Computed values

- ordered GeS$_{0.25}$Se$_{0.25}$Te$_{0.5}$ (No. 12): r²SCAN (remark: doubtful: the gap is so narrow that the bands may be inverted) harmonic mean of the directional hole effective masses 0.027 m₀
- PtIrGeSi (Pm): BLYP calculated VBM–CBM gap 0.00 eV
- Be$_2$HgZnSeTe$_3$ (Pmm2): r²SCAN atomic volume 25.5 Å³ per atom
- VRuFeIn (F-43m), on the lattice of TaRuFeIn: LAK (remark: doubtful: the cells may be in different spin or electronic states, so their differences needn't come from the stated change) calculated VBM–CBM gap 0.00 eV
- RuIrNi$_3$Al$_5$ (P4mm), (001) in-plane biaxial strain of +3%: LDA density of states N(E) averaged over approximately E$_F$ ± 0.2 eV 0.339 states/eV per atom
- Co3Ge (Cmcm), spins alternating (001) planes: SOGGA11 atomic volume 11.9 Å³ per atom
- TiNb$_3$C$_3$ (R3m): r²SCAN atomic volume 12.3 Å³ per atom
- TiMoN$_2$ (P4/mmm): GGA-PBEsol a-axis lattice constant 3.001 angstrom, c-axis lattice parameter 4.263 angstrom, calculated density 7.431 g cm⁻³, ⟨d$_{NN}$⟩ 2.122 angstrom
- NiPt$_3$O$_8$ (P$\bar{3}$m1), (0001) in-plane biaxial strain of +0.75%: r²SCAN electron effective mass m* 1.98 m₀
- Na$_2$H$_{16}$SO$_{12}$ (P$\bar{1}$), (001) in-plane biaxial strain of +1.5%: r2SCAN+rVV10 calculated VBM–CBM gap 5.77 eV
- Ti2PtSiGe (Cmmm): GGA-PBEsol atomic volume 15.0 Å³ per atom
- GaVO4 (Pnc2): r²SCAN B$_0$ 202 GPa
- lanthanum monoantimonide (P4/mmm): GGA-PBEsol energy relative to the Pm$\bar{3}$m phase -61.12 meV per atom
- LaF3 (P63/mmc), -2% uniaxial strain along [0001]: MACE-MPA-0 (machine-learned potential) atomic volume 13.8 Å³ per atom; vs experimental value: unstrained LaF3 (P63/mmc): volume 13.70 Å³/atom (diffraction)
- Sc$_8$Ru$_2$ZnHg (I4/mmm): BEEF-vdW net spin moment 0.14 μ_B/atom
- RbNa2Bi (Pmmn): GGA-PBEsol Hill shear modulus 6.60 GPa, Hill-averaged Young's modulus 16.65 GPa, energy relative to the Fm$\bar{3}$m phase 4.37 meV per atom, isotropic Poisson ratio (VRH) 0.261, speed of sound (longitudinal, polycrystalline) 2.327 km/s, isotropic aggregate V$_S$ 1.324 km/s
- MgTi$_2$O$_4$ (Cmcm), +3% biaxial strain parallel to (001), zero out-of-plane strain: GGA-PBEsol calculated VBM–CBM gap 0.00 eV
- B2 TiIr, at a pressure of 4 GPa: SevenNet-0 (machine-learned potential) atomic volume 14.9 Å³ per atom; vs experimental value: TiIr (P4/mmm) at ambient pressure: volume 14.74 Å³/atom (diffraction)
- Sr$_2$MgAl$_7$ (P$\bar{4}$m2): MACE-MPA-0 (machine-learned potential) frequency of the lowest Γ-point optical mode (negative values denote imaginary frequencies) 66.91 cm-1
- IrRhPt4Al8 (P2/m): GGA-PBEsol density of states N(E) averaged over approximately E$_F$ ± 0.4 eV 0.162 states/eV per atom, Hill shear modulus 92.74 GPa, Hill-averaged Young's modulus 237.1 GPa, isotropic Poisson ratio (VRH) 0.278, speed of sound (longitudinal, polycrystalline) 5.444 km/s, isotropic aggregate V$_S$ 3.018 km/s
- MgAg2ZrSe4 (I-4), +3.6% biaxial strain in the (001) plane, other dimensions held: LDA harmonic mean of the directional hole effective masses 1.111 m₀
- PdInF$_6$ (P$\bar{1}$), uniaxial strain ∥ [100]: +1.2%: GGA-PBEsol strain energy -0.198 meV per atom, uniaxial stress (+ tensile, − compressive) 0.202 GPa
- Co$_5$Ni$_3$ (Cmmm), uniaxial strain ∥ [100]: +1.5%: r²SCAN a-axis lattice constant 7.033 angstrom, lattice parameter b 7.081 angstrom, c-axis lattice parameter 3.424 angstrom, calculated density 9.169 g cm⁻³, ⟨d$_{NN}$⟩ 2.446 angstrom, d$_{min}$(Ni–first shell) 2.434 angstrom
- Hf$_4$Ru$_3$Zn (P4/mmm), at a pressure of 8 GPa: MACE-MPA-0 (machine-learned potential) atomic volume 16.6 Å³ per atom